DFT results

Crystal	Symmetry	Case	experimental value	Theory	Remark	Result
zinc-blende InSb	F-43m	-	shear modulus = 22.1 GPa (isotropic average of measured elastic constants), Young's modulus = 61.9 GPa (zincblende, isotropic polycrystal average), C11 = 66.69 GPa (zincblende), C12 = 36.7 GPa (ZnS type, single crystal, adiabatic), C44 = 30.2 GPa (cubic, single crystal, 298 K), Poisson's ratio = 0.298 (isotropic average of measured elastic constants)	PBE	doubtful: the k-mesh, or the interpolation on it, may be too coarse	Voigt–Reuss–Hill shear modulus 13.74 GPa; Young's modulus (Voigt–Reuss–Hill average) 36.64 GPa; elastic stiffness c11 50.22 GPa; elastic stiffness c12 29.95 GPa; elastic stiffness c44 16.84 GPa; Poisson's ratio (Hill) 0.334
CuPt-ordered GaInSb2 (11-20) surface	-	6.8-Å-thick slab	-	PBE	-	E_vac − E_VBM 4.62 eV
MgCd3S2Se2	Cm	-	-	PET-OMat-S (machine-learned potential)	-	Voigt–Reuss–Hill shear modulus 16.39 GPa; Young's modulus (Voigt–Reuss–Hill average) 44.20 GPa
tetragonal HfO2 (100) surface	-	7.1-Å-thick slab	-	PBE	doubtful: it includes the strain energy of another functional's geometry	surface energy per unit area 0.94 J/m²
Zn2SSe	P-4m2	neutral point defect Vac_S, 32-atom host supercell	-	PBE	-	avg. 1NN radial relaxation around the defect (+ outward, − inward) -0.045 Å; maximum host-atom displacement 0.647 Å
SnGe2SeTe2 (11-20) surface	P3m1	6.3-Å-thick slab	-	PBE	-	E_vac − E_VBM 4.86 eV
anatase-type ZrO2 (100) surface	-	10.1-Å-thick slab	bulk ZrO2 (monoclinic, P21/c): smallest direct gap = 5.3 eV (electron energy loss spectroscopy)	AM05	-	calculated smallest direct gap 3.826 eV
ScInAl6N8	Cm	-	-	WC	doubtful: it includes the strain energy of another functional's geometry	energy of mixing ΔE_mix (reference states: InAl3N4 and ScAl3N4, both in space group P3m1) -6.611 meV atom⁻¹
NiSi	Pmmn	(100) surface, 17.7 Å film	-	r2SCAN	-	mean density of states in a window of roughly ±0.2 eV centred on E_F 0.286 states/eV per atom
Nb2CN	C2/m	(100) surface, 6.7 Å film	-	RPBE	-	work function Φ 2.94 eV
MoSi3C4	P3m1	neutral point defect Vac_C (site 3 of 4), 32-atom host supercell	-	LAK	-	mean density of states in a window of roughly ±0.4 eV centred on E_F 0.319 states/eV per atom
chalcopyrite SnMgAs2	I-42d	neutral point defect Vac_As, 32-atom host supercell	-	r2SCAN	-	largest on-site spin moment 0.119 Bohr magnetons
AlBN2	-	2D sheet	-	HSE06	-	E_vac − E_VBM 6.11 eV
zinc-blende BeTe (110) surface	-	17.8-Å-thick slab	-	r2SCAN+D4	-	E_vac − E_VBM 5.45 eV
ZrWN2	P-6m2	(11-20) surface, 7.3 Å film	-	PBEsol	-	mean nearest-neighbour distance 2.078 Å; separation of the film's two opposite outermost atomic planes 6.094 Å; minimum nearest-neighbour distance 2.012 Å
KNaSbNbO6	F-43m	neutral point defect Na_Nb, 40-atom supercell, referenced to the pure elements	-	PBE	-	defect formation enthalpy ΔH_f 11.88 eV
VGaC2	P63mc	-	-	PBE	-	B_0 160 GPa
VO2	Pnma	-	-	PBEsol	-	length of lattice vector a 5.870 Å; lattice parameter b 3.796 Å; cell length c 8.392 Å
IrWO4 (010) surface	Cmmm	6.7-Å-thick slab	-	PBE	-	work function Φ 5.51 eV
Cs2O (11-20) surface	R-3m	6.4-Å-thick slab	-	PBE+D3(BJ)	-	E_vac − E_VBM 2.26 eV
FeMgF4	Cmmm	-	-	PET-OMat-S (machine-learned potential)	-	lowest optical-branch frequency at the BZ center (negative for an imaginary mode) 64.91 1/cm
ZrSiSe	P4/nmm	-	a = 3.624, c = 8.36 Å (diffraction), density = 5.98 g/cm³ (tetragonal, X-ray density)	PBEsol	-	length of lattice vector a 3.579 Å; cell length c 8.459 Å; mass density 6.077 g/cm^3; mean nearest-neighbour distance 2.668 Å; mean separation ⟨d⟩ between zirconium and its 9 closest neighbors 2.806 Å
TiP-type ZrAs	-	neutral point defect Vac_Zr, in the arsenic-rich limit, using a cell of 32 atoms	-	PBE+rVV10L	doubtful: it includes the strain energy of another functional's geometry	defect formation enthalpy ΔH_f 0.68 eV
Sn4S5Se3	Pm	2D sheet, 2-layer-thick film	-	PBE+D3(BJ)	doubtful	CBM depth below vacuum 5.20 eV